DFT results

We ran DFT-PBEsol on the (100) surface of Ti2Ge in P4/nmm (11.0 Å film) and found that its surface formation energy is 2.26 J/m^2.
When the (110) face of La₃Pt₂NiZnSn₂ in Amm2 (7.8 Å slab) is calculated with DFT-r2SCAN (remark: doubtful: the average over energy may be far from the value at the Fermi level itself, and can even change the other way), the DOS near EF (about ±0.2 eV) is 0.511 states/eV per atom.
When neutral antisite Ru on the Sc sublattice (next to 4 Ir and 4 Ru) in Sc₃Ru₂Ir in P4/mmm (calculated in a cell of 24 atoms) is calculated with DFT-PBEsol, the DOS near EF (about ±0.4 eV) is 0.633 states/eV per atom.
When Au incorporated on the Zn sublattice (site 4 of 5) in Sr₂PtZn₇ in C222 (substitution level 1/21) is calculated with DFT-HSE06 (remark: doubtful), the substitutional energy is -0.86 eV.
When the (010) face of KRuPb₂O₆ in P2₁/c (6.3 Å slab) is calculated with DFT-PBEsol, the average distance from each atom to its closest neighbor is 2.041 Å, the film thickness (nucleus to nucleus) is 5.060 Å and the shortest interatomic contact is 1.789 Å.
We ran DFT-HSE06 on a neutral Rb interstitial in RbEuAsS3 in P21/c (24-atom cell) and found that its computed largest energy gap near the Fermi level is 1.173 eV, its computed ε(lowest unoccupied) − ε(highest occupied) is 0.610 eV, its total spin moment ms of the cell is 27 μB and its largest local spin magnetic moment μ_spin is 6.893 μB. Measurements on undoped RbEuAsS3 (P21/c) find a band gap of 2.0 eV.
When a 2D sheet of FePbO₃ in R3̄ (2 monolayers) is calculated with rev-vdW-DF2, the net magnetic moment μ is 0.40 Bohr magnetons per atom.
When RhCu₅ in Cmmm is calculated with DFT-PBEsol (remark: without LO-TO splitting), the highest-frequency Γ mode without LO–TO splitting is 262 cm^-1.
When the (110) surface of Ag2In3 in C2/m (9.0 Å film) is calculated with SevenNet-l3i5 (machine-learned potential), the surface formation energy is 0.36 J/m^2.
We ran DFT-HSE06 on the (110) surface of PdZn5 in Amm2 (7.0 Å film) and found that its DOS near EF (about ±0.2 eV) is 0.277 states/eV per atom.
We ran SevenNet-0 (machine-learned potential) on the (101̄1) face of DyAl₂Si₂ in P3̄m1 (12.6 Å slab) (remark: not the ground state) and found that its surface formation energy is 0.68 J/m^2.
We ran HISS+SOC on the (110) face of Pb₂Sn₂S₃Se in P4mm (14.7 Å slab) and found that its E_vac − E_VBM is 4.41 eV.
When a 2D sheet of InGeTe₃ in P3̄1m (2 monolayers) is calculated with DFT-r2SCAN, the computed band gap Eg is 1.07 eV.
We ran DFT-r2SCAN on Sb incorporated on the Ge sublattice (site 4 of 4) in Y₃Fe₂Ge₇ in P2/m (substitution level 1/14) and found that its length of lattice vector a is 4.188 Å, its b-axis lattice constant is 4.269 Å, its unit cell dimension c is 12.71 Å, its mean dopant–neighbour distance over the 2 closest atoms is 2.446 Å and its per-atom volume change ΔV/V0 is 2.099 %.
We ran DFT-PBEsol on P substituting for O in Ba2ZrSnO6 in Fm-3m (1 in 24) and found that its total spin moment ms of the cell is 1 μB and its largest local spin magnetic moment μ_spin is 0.375 μB.
We ran PET-OMat-S (machine-learned potential) on a neutral vacancy on the Ge sublattice (next to 2 Ge and 2 Si) in GeSi₂ in Fmmm (60-atom simulation cell, Si-rich chemical potentials) and found that its ΔEf is 2.88 eV.
We ran DFT-r2SCAN on Sc substituting for Mo (site 1 of 3) in Mo3SnS7Te in P3m1 (1 in 9) (remark: doubtful: it includes the strain energy of another functional's geometry) and found that its substitutional energy is -1.16 eV.
When the (110) surface of Co5GaAl4 in P4/mmm (4.0 Å film) is calculated with DFT-PBEsol, the largest local spin magnetic moment μ_spin is 0.731 μB.
When YLuBiSbO₈ in C2 is calculated with DFT-PBEsol, the CBM effective mass is 0.36 m_e.
When Au incorporated on the Al sublattice in 3C-AlN (substitution level 1/16) is calculated with DFT (LDA), the total spin moment ms of the cell is 2 μB and the largest local spin magnetic moment μ_spin is 0.481 μB.
When the (110) surface of LaNiBi in F-43m (4.7 Å film) is calculated with HSEsol, the computed band gap Eg is 1.04 eV.
We ran SevenNet-0 (machine-learned potential) on NdScGe in I4/mmm and found that its ΔEf is -0.75 eV atom⁻¹.
We ran DFT-r2SCAN on Be incorporated on the Al sublattice in MnAl in Pm3̄m (substitution level 1/16) and found that its length of lattice vector a is 3.021 Å, its mean dopant–neighbour distance over the 8 closest atoms is 2.562 Å and its per-atom volume change ΔV/V0 is -1.024 %.
When the (001) face of PdHg in P2₁3 (13.0 Å slab) is calculated with DFT-HSE06, the computed band gap Eg is 0.00 eV.